Computed values

1. MoWSe2Te2 in P-6m2, No. 187: DFT-PBE theoretical band gap 0.43 eV
2. AlGa6Sb7 in Imm2, No. 44: MACE-MPA-0 (machine-learned potential) elastic Debye temperature 237.7 K
3. Cd4ZrCaSb4 in P2/m, No. 10, -1% (001) biaxial strain: PET-OMAD-S (machine-learned potential) (remark: doubtful: it relaxed to a cell whose proportions differ from the given one's by over 8%) volume 26.3 Å³ per atom
4. 14H-silicon carbide, -3.6% (0001) biaxial strain: PET-MAD-S 1.6 (machine-learned potential) energy relative to the unstrained cell 50.28 meV/atom, mean in-plane stress, positive in tension -23.26 GPa
5. O3-NaCoO2 in R-3m: TASK (remark: doubtful: the result may have an error that comes from the set-up or the analysis) hole mass (harmonic mean over directions) 4.525 m_e
6. TiSnS4 in P3m1: PBE+D3(BJ) formation energy -0.93 eV per atom
7. Cr21Mo2B6 in Fm-3m, No. 225: DFT-PBE magnetic moment 0.05 μB per atom
8. Ag2MgGeS4 in I-4: PBE0@PBE theoretical band gap 3.00 eV
9. HfZrO4 (HZO), isolated sheet, -1% in-plane uniaxial strain perpendicular to the shortest lattice vector: DFT-PBEsol lowest optical phonon at the zone centre (negative if imaginary) 59.37 cm⁻¹
10. Mo2TiSi2C5 in R3m, No. 160, +1.5% uniaxial strain parallel to [1-100]: DFT-PBE lattice constant a 3.210 Å, lattice constant c 40.75 Å, density 4.927 g/cm³, mean distance to the nearest neighbour 1.948 Å, shortest distance from Ti to its first shell of neighbours 1.984 Å, longest distance from Ti to its first shell of neighbours 2.120 Å
11. W4S3Se5 in P3m1, No. 156, +1% (0001) biaxial strain: r²SCAN+D3(BJ) strain normal to the (0001) plane -0.411 %
12. L12 Au3Li: RPBE formation energy -0.36 eV per atom
13. ScGe2SbTe5 in P3m1, No. 156, at 1 GPa: DFT-PBE theoretical band gap 0.35 eV
14. Al2FeLa3O9 in P4/mmm, No. 123, -2% (001) biaxial strain: DFT-PBEsol density of states within about 0.4 eV of the Fermi level 0.161 states/eV per atom, spin polarisation near the Fermi level -49.58 %, mean in-plane stress, positive in tension -9.192 GPa
15. CuCsO in Cmcm, No. 63: GW (G0W0 from PBE) theoretical smallest direct gap 1.558 eV
16. V2HgP4O14 in P-1, No. 2, -1% (010) biaxial strain: AM05 (remark: doubtful) energy relative to the unstrained cell 0.910 meV/atom, mean in-plane stress, positive in tension -1.202 GPa
17. Ga2CuInO4 in P-6m2, No. 187, shear strain of +1.12% between the [0001] and [11-20] directions: DFT-r2SCAN (remark: doubtful: so small a gap may close between the k-points) theoretical band gap 0.07 eV
18. Sn2GeSiO8 in C2: mBJ (remark: doubtful) hole mass (harmonic mean over directions) 7.672 m_e
19. CoFeB2 in Pmn21, No. 31, -1.5% (010) biaxial strain: DFT-PBE longest distance from Fe to its first shell of neighbours 2.160 Å, strain normal to the (010) plane 1.816 %
20. TaSe2 (tantalum diselenide), isolated sheet: DFT (LDA) work function 5.65 eV
21. Na5PF2 in P4/mmm, at 3 GPa: PBE+D3(BJ) volume 17.5 Å³ per atom
22. AlGaNSb in P3m1, No. 156: DFT-PBEsol density 5.382 g/cm³, mean distance to the nearest neighbour 2.106 Å, lattice constant a 3.134 Å, lattice constant c 8.432 Å, mean distance from the Ga site to its 3 nearest neighbours 1.942 Å
23. Pb5HfC3Ge3 in P3m1, No. 156: r²SCAN+rVV10 theoretical band gap 0.00 eV
24. rutile hafnium oxide in P42/mnm, No. 136: AM05 volume 12.4 Å³ per atom; vs experiment: HfO2 (P21/c): volume = 11.53 Å³/atom (diffraction)